Computed values

HfGeO₄ (Cmmm) / SevenNet-0 (machine-learned potential) / volume: 11 Å³ per atom [observed: HfGeO4 (I41/a): volume = 10.34 Å³/atom (diffraction)]